Calculated properties

Al1 Ga2 N3 [P3m1], +2% biaxial strain parallel to (0001) by HSE => calculated band gap 3.62 eV; vs experiment: Al1 Ga2 N3 (alloy, P63mc): band gap 4.09 eV (film, photoluminescence peak)
Y2Pd3ZnSi4 [P-4m2] by vdW-DF3-opt1 => calculated band gap 0.00 eV
Hf3 Nb1 O8 [Cmmm], +4.5% strain along the [010] axis, no transverse cell relaxation by r²SCAN => calculated band gap 0.00 eV
Ba2 Pb1 Te3 [P-3m1], -2% biaxial strain parallel to (0001) by HSE => calculated band gap 2.45 eV
Co1 Ni2 Si8 V1 [R-3m], 6 GPa by r²SCAN+SOC => calculated band gap 0.00 eV
Cl6 Lu1 Na3 [R3] by r²SCAN0 => calculated band gap 7.95 eV
Ru1 Se4 [C2/m] by HSE => calculated band gap 0.00 eV
Ni3Cu7 [C2/m], +3% biaxial strain in the (010) plane by GGA-PBEsol => calculated band gap 0.00 eV
C4H4O2 [P-1], 1 GPa by r²SCAN+D3(BJ) => calculated band gap 4.04 eV
Ta3 Ti2 W3 [Immm], 16 GPa by r²SCAN+D3(BJ)-ATM => calculated band gap 0.00 eV
Mn2Au4Pd3 [C2/m], on the lattice of Mn2Au4Cu3 by PBEsol+DMFT => calculated band gap 0.00 eV
TbPtAs [F-43m] by HSE => calculated band gap 0.00 eV
As1 Ba4 I5 [Immm] by LDA => calculated band gap 1.28 eV
Ag1 Cu6 Pt1 [P4/mmm] by HSE => calculated band gap 0.00 eV
Al5 Cu3 Ni1 Pt1 [P4mm] by BEEF-vdW => calculated band gap 0.00 eV
As3 In4 Sb1 [P-4m2] by r²SCAN => calculated band gap 0.00 eV
Hf1 S6 Sn1 Ti1 [R3] by M11 => calculated band gap 6.44 eV
CrC [Fm-3m] by AM05 => calculated band gap 0.00 eV
C22H24O4 [P-1] by HSE06+D3(BJ) (remark: doubtful: the cell isn't fully relaxed) => calculated band gap 3.53 eV
beta-gallium(III) selenide [Cc], +1% [010] uniaxial strain by M05-2X => calculated band gap 4.69 eV; vs experiment: unstrained Ga2Se3 (β, Cc): band gap 2.04 eV (77 K, indirect, electroabsorption)
spinel CuCr2Te4, up-up-down-down antiferromagnetic order by HSE => calculated band gap 0.00 eV
cristobalite-type germanium dioxide [P41212] by HSE => calculated band gap 5.35 eV; vs experiment: GeO2 (rutile, P42/mnm): band gap 4.6 eV
CsNaMgPb [Ama2], -0.75% uniaxial strain along [001] by HSE => calculated band gap 0.00 eV
Ga8 S3 Se4 Te1 [P3m1], -1.6% biaxial strain parallel to (0001) by HSE06+D3 => calculated band gap 0.95 eV
O (oxygen) [Cmcm] by rev-vdW-DF2 => calculated band gap 1.05 eV
Ga4 S7 Sn1 [Pc], -2% biaxial strain parallel to (001) by HSE => calculated band gap 3.43 eV; vs experiment: unstrained Ga4 S7 Sn1 (Pc): band gap 3.1 eV
C1 Hf2 Rh6 [Fm-3m] by LDA => calculated band gap 0.00 eV
C1 N2 Nb1 W2 [Amm2], -1% [100] uniaxial strain by SCAN => calculated band gap 0.00 eV
Cd4 Se1 Te3 [P-43m] by B3LYP => calculated band gap 1.67 eV
Y2CuAgSe4 [Pm], +2.4% biaxial strain in the (001) plane by r²SCAN => calculated band gap 1.51 eV
beta-acetonitrile (C2H3N) [Cmc21], at 1 GPa by GW (G0W0@PBEsol) => calculated band gap 10.14 eV
Hg2 Mg4 Se1 Te5 [P3m1] by HSE => calculated band gap 0.98 eV